First-principles data

Q: What does HSE06@PBE give for Ta2O5 (C2/m) (-0.8% uniaxial strain along [010])?
A: The computed VBM–CBM gap is 5.02 eV.
As measured, unstrained Ta2O5 (phase not stated) has a band gap of 4.0 eV.

Q: What does vdW-DF-cx give for ordered PtS0.5Se1.5 (P2/m, no. 10)?
A: The computed VBM–CBM gap is 0.00 eV.

Task: estimate the HSE06@PBE result for GaAlAsSb (R3m, no. 160) (-1% [0001] uniaxial strain).
Answer: computed VBM–CBM gap 1.04 eV

Task: estimate the r2SCAN result for TiNi3GeSi3 (Pm, no. 6).
Answer: computed VBM–CBM gap 0.00 eV

Q: What does revPBE give for ReAl6 (Cmcm, no. 63)?
A: The computed VBM–CBM gap is 0.00 eV.
In experiments on it, the band gap is 0 eV (a metal, no gap).

Q: What does r2SCAN give for Zr3TaAl2C2 (P3m1, no. 156) (-1.5% [0001] uniaxial strain)?
A: The computed VBM–CBM gap is 0.00 eV.

Q: What does PBEsol give for TiO2 (P42/nmc, no. 137)?
A: The computed VBM–CBM gap is 2.40 eV.
In the lab, TiO2 (phase not stated) shows a band gap of 3.3 eV.

Q: What does SCAN give for ReW2O9 (P-3m1, no. 164) (-2% [11-20] uniaxial strain)?
A: The computed VBM–CBM gap is 0.00 eV.